Calculations on a (101) surface slab of Sc$_2$Sb (approximately 7 Å thick, with Y on the outermost Sc sites) with HSE06 yield a computed E$_{gap}$ of 0.00 eV. With HSE06, we obtain for a (100) surface slab of Cu$_2$Ba$_2$O$_3$ (about 13 Å thick, orientation given in the ordered crystal's axes, with lead in place of the outermost barium) a computed E$_{gap}$ of 1.98 eV. Calculations on a (101) surface slab of SnGaMg$_4$ (parent-cubic {111} orientation, thickness of about 11 Å, with replacement of the outermost magnesium by lithium) with HSE06 yield a computed E$_{gap}$ of 0.00 eV. Calculations on the (10-11) surface of In6Al7 (space group R-3m) (4.8 Å film) with PBEsol yield a computed E$_{gap}$ of 0.00 eV. Calculations on a PtCaBa(100) slab (space group P4/nmm, No. 129) (slab thickness = 7.1 Å) with HSE03 yield a computed E$_{gap}$ of 0.00 eV. Calculations on a BiF$_2$Cl(001) slab (space group Cmcm, No. 63) (slab thickness = 3.6 Å) with HSE06 yield a computed E$_{gap}$ of 4.42 eV. With HISS, we obtain for a Na$_5$Cl$_4$Br(110) slab (space group C2/m, No. 12) (slab thickness = 7.6 Å) a computed E$_{gap}$ of 6.13 eV. With PBEsol, we obtain for the (110) surface of Pt3Au (space group Pmmm) (9.1 Å film) a computed E$_{gap}$ of 0.00 eV. Calculations on an Ag$_2$Au$_6$Ge(110) slab (space group Cmmm, No. 65) (slab thickness = 13.8 Å) with HSE06 yield a computed E$_{gap}$ of 0.00 eV. Calculations on the (10-10) surface of MgLaCu2 (space group P63/mmc) (11.9 Å film) with r2SCAN yield a computed E$_{gap}$ of 0.00 eV. Calculations on a ScTe(110) slab (space group P4/nmm, No. 129) (slab thickness = 5.6 Å) with r2SCAN+SOC yield a computed E$_{gap}$ of 0.00 eV. Calculations on the (110) surface of CaInAs (space group P4/nmm) (11.7 Å film) with PBEsol yield a computed E$_{gap}$ of 0.00 eV. Calculations on an AlSc$_4$YN$_6$(100) slab (space group C2/m, No. 12) (slab thickness = 4.7 Å) with HISS (remark: doubtful: the cell's symmetry or starting geometry may have kept it from a lower structure) yield a computed E$_{gap}$ of 0.18 eV. With HSE12s, we obtain for a Sn$_4$Au$_2$Pd(010) slab (space group C2/m, No. 12) (slab thickness = 10.4 Å) a computed E$_{gap}$ of 0.00 eV. Calculations on a Ni$_2$HfB$_2$(100) slab (space group I4/mmm, No. 139) (slab thickness = 5.1 Å) with HSE06 yield a computed E$_{gap}$ of 0.00 eV. With HSE06, we obtain for the (110) surface of CaPtAs (space group Pmc21) (3.9 Å film) a computed E$_{gap}$ of 0.86 eV. Experiment gives bulk CaPtAs (I41md) a band gap of 0 eV (a metal, no gap). With HSEsol, we obtain for a Ba$_2$GeO$_4$(001) slab (space group I4/mmm, No. 139) (slab thickness = 12.9 Å) a computed E$_{gap}$ of 3.30 eV. With r2SCAN0, we obtain for Sn$_2$Cd$_2$P$_3$As (space group C2, No. 5) a computed E$_{gap}$ of 1.73 eV. With HISS, we obtain for Ca5In (space group P-1) a computed E$_{gap}$ of 0.00 eV. Calculations on a W$_6$Ti(11$\bar{2}$0) slab (space group R$\bar{3}$, No. 148) (slab thickness = 11.8 Å) with r2SCAN yield a computed E$_{gap}$ of 0.00 eV. Calculations on a Zn$_2$Ag$_5$Ba(010) slab (space group Immm, No. 71) (slab thickness = 11.4 Å) with PBEsol yield a computed E$_{gap}$ of 0.00 eV. With HSE06, we obtain for a Ni$_5$Ir(010) slab (space group Cm, No. 8) (slab thickness = 7.6 Å) a computed E$_{gap}$ of 0.00 eV. With WC, we obtain for HfZrMnSi2 (space group C2/m) a computed E$_{gap}$ of 0.00 eV. Calculations on the (010) surface of Cd2OS (space group Cm) (7.7 Å film) with PBEsol yield a computed E$_{gap}$ of 1.16 eV. With r2SCAN, we obtain for a MgCaGe(001) slab (space group P4/nmm, No. 129) (slab thickness = 14.6 Å) a computed E$_{gap}$ of 0.40 eV. Calculations on GaZn$_2$Ag (space group P4/mmm, No. 123) with mBEEF yield a computed E$_{gap}$ of 0.00 eV. Calculations on a TiZrN$_2$(001) slab (space group I4$_1$/amd, No. 141) (slab thickness = 8.8 Å) with PBEsol yield a computed E$_{gap}$ of 0.00 eV. Calculations on an Al$_3$ZnY$_4$(110) slab (space group P4/mmm, No. 123) (slab thickness = 5.0 Å) with HSE06 yield a computed E$_{gap}$ of 0.00 eV. Calculations on Mg8Zn2S8TeSe (space group Cm) with HSE06 yield a computed E$_{gap}$ of 2.58 eV. With HSE06, we obtain for a SrAs$_2$O$_6$(10$\bar{1}$1) slab (space group P6$_3$/mcm, No. 193) (slab thickness = 5.9 Å) a computed E$_{gap}$ of 5.05 eV. With HSE06, we obtain for a GaHf$_2$C(11$\bar{2}$0) slab (space group P6$_3$/mmc, No. 194) (slab thickness = 6.5 Å) a computed E$_{gap}$ of 0.00 eV. Calculations on AlPtLi$_2$ (space group F$\bar{4}$3m, No. 216) with LDA yield a computed E$_{gap}$ of 0.00 eV.